First-principles data

PBEsol predicts that trigonal GaB3As3Bi in P3m1 has a bulk elastic modulus of 97 GPa. PBEsol predicts that Hg2SiTe4 in I-42m has an electron effective mass of 0.08 m0. PET-OMat-S (machine-learned potential) gives rhombohedral CsIO3 in R3m a cell volume per atom of 22 Å^3/atom. Measurements on it find a volume of 20.37 Å³/atom (296 K, diffraction). r2SCAN gives tetragonal Al3Ni4Nb2Ge3 in I4/mmm (10 GPa) an electronic density of states near the Fermi level (within about 0.4 eV) of 0.303 states/eV per atom. PBEsol predicts that NbMoAg2Al4 in P-4m2 has a bulk elastic modulus of 140 GPa. r2SCAN predicts that orthorhombic CdGaInO4 in Imma (lattice fixed to that of InGaZnO4) has a nearest-neighbor distance averaged over all atoms of 1.998 Å and a mean bond length between the Cd site and its 4 nearest neighbours of 2.098 Å. PET-OMat-S (machine-learned potential) predicts that Ni5Ag in P4/mmm (on the lattice of Pd5Ag) (remark: doubtful: a control may not isolate what it is meant to, or may not be quite as described) has a lowest zone-center optical phonon frequency (negative if imaginary) of -64.66 cm⁻¹. M06-SX gives cubic Hg3MgTe4 in P-43m a calculated Eg of 0.9 eV. PBEsol gives rhombohedral Pb5SSe2Te2 in R3m an elastic constant C33 of 71.60 GPa, an elastic constant C44 of 47.04 GPa, a VRH Poisson's ratio of 0.260, a speed of sound (longitudinal, polycrystalline) of 3.289 km/s, a transverse wave speed cT in a polycrystalline solid of 1.872 km/s and an elastic-constant Debye temperature TD of 200.0 K. MACE-MPA-0 (machine-learned potential) predicts that hexagonal Cu2Ca2AsSb in P-6m2 (+1.2% equibiaxial strain in (10-10)) has a lowest zone-center optical phonon frequency (negative if imaginary) of 57.89 cm⁻¹. r2SCAN gives Cr2Ir in Fd-3m a cell volume per atom of 12 Å^3/atom. r2SCAN predicts that rhombohedral LiNaKAs in R3m (lattice fixed to that of KNaLiP) has a nearest-neighbor distance averaged over all atoms of 2.859 Å and a mean bond length between the As site and its 6 nearest neighbours of 2.757 Å. HISS gives hexagonal Cu2Sr2SiGe in P-6m2 a cell volume per atom of 23 Å^3/atom. r2SCAN+SOC gives rhombohedral CdPdMgBa in R3m a formation enthalpy of -0.4 eV atom⁻¹. SevenNet-l3i5 (machine-learned potential) predicts that rhombohedral PbVO2 in R-3m (remark: without LO-TO splitting) has a maximum zone-center phonon frequency (no LO-TO splitting) of 475 cm⁻¹. r2SCAN gives rhombohedral RhAgSe2 in R-3m a calculated density of 7.873 g/cm³, a nearest-neighbor distance averaged over all atoms of 2.610 Å, a lattice parameter along the a axis of 3.679 Å, a c lattice constant of 19.90 Å and a mean bond length between the Ag site and its 6 nearest neighbours of 2.899 Å.